compound  space group  case  expt.  functional  remark  result
CrMoN$_2$  P$\bar{3}$m1  -  -  LDA  -  average DOS within approximately ±0.2 eV of the Fermi level 0.649 states/eV per atom; mean Fermi velocity ⟨v$_F$⟩ 4.512 10⁵ m/s
YNbCoAu  Amm2  at 12 GPa  -  LDA (VWN)  -  mean Fermi velocity ⟨v$_F$⟩ 3.344 10⁵ m/s
TiSiO4  F-43m  -  -  PBEsol  without LO-TO splitting  highest phonon wavenumber at q = 0 (without LO–TO splitting) 1073 cm^-1
Cr$_2$PAs  Pmn2$_1$  +1% uniaxial strain along [010]  -  LDA  -  average DOS within approximately ±0.2 eV of the Fermi level 0.995 states/eV per atom; spin polarization near E$_F$ 35.52 %; maximum local spin moment 0.931 Bohr magnetons
CdZnSn$_2$O$_6$  R3  -1.5% biaxial strain in the (10-10) plane  -  PBE0@PBE  -  calculated direct gap E$_g$,dir 3.934 eV
NiAs-type NiTe  P63/mmc  -1% biaxial strain in the (0001) plane  unstrained NiTe (P63/mmc): volume = 18.45 Å³/atom (diffraction)  LDA  -  V/N 17.5 A^3/atom
Ni2PtCuAl2  P-4m2  -  -  MACE-MPA-0 (machine-learned potential)  -  formation enthalpy -0.21 eV atom⁻¹
CaCuP  P63/mmc  +3% uniaxial strain along [0001], other dimensions held  -  PBEsol  -  average DOS within approximately ±0.2 eV of the Fermi level 0.191 states/eV per atom; total energy per atom referenced to zero strain 5.066 meV atom⁻¹; longitudinal stress in uniaxial tension (+) or compression (−) 2.830 GPa